DFT results

Calculations on Ca₃AgGa₂ (P4/mmm) with LDA yield a volume of 22.5 Å³ per atom.

With PET-OMAD-S+D3(BJ) (machine-learned potential), we obtain for Hf₂SnS₂Se₄ (P3m1) (-1.5% (0001) biaxial strain) a volume of 21.8 Å³ per atom.

Calculations on Ba2Sr2Bi2O (I4/mmm) with MACE-MPA-0 (machine-learned potential) yield a volume of 36.0 Å³ per atom.

Calculations on ZrFeRhGa (F4̄3m) (+1.5% (001) biaxial strain) with MS-PBEl yield a volume of 14.9 Å³ per atom.

Calculations on MgHf₂Ti (P4/mmm) with PET-MAD-S 1.6 (machine-learned potential) yield a volume of 21.0 Å³ per atom.

Calculations on Zn2Hg2STe3 (R3m) with r²SCAN yield a volume of 29.5 Å³ per atom.

Calculations on TaWS₃Te (P3m1) with r²SCAN+D3(BJ) yield a volume of 20.3 Å³ per atom.

With GGA-PBEsol, we obtain for BaTiS₃ (Cmmm) a volume of 21.7 Å³ per atom. Measurements on BaTiS3 (P63/mmc) find a volume of 22.92 Å³/atom (diffraction).

With GGA-PBEsol, we obtain for Zn₃S₂Te (Imm2) a volume of 21.8 Å³ per atom.

With r²SCAN+D3(BJ), we obtain for In5NP3As (Imm2) (-3% uniaxial strain along [100]) a volume of 23.3 Å³ per atom.

Calculations on HfTiZrSn (P4mm) with LDA yield a volume of 19.6 Å³ per atom.

With rev-vdW-DF2, we obtain for AsTeCl (P6₃mc) a volume of 27.0 Å³ per atom.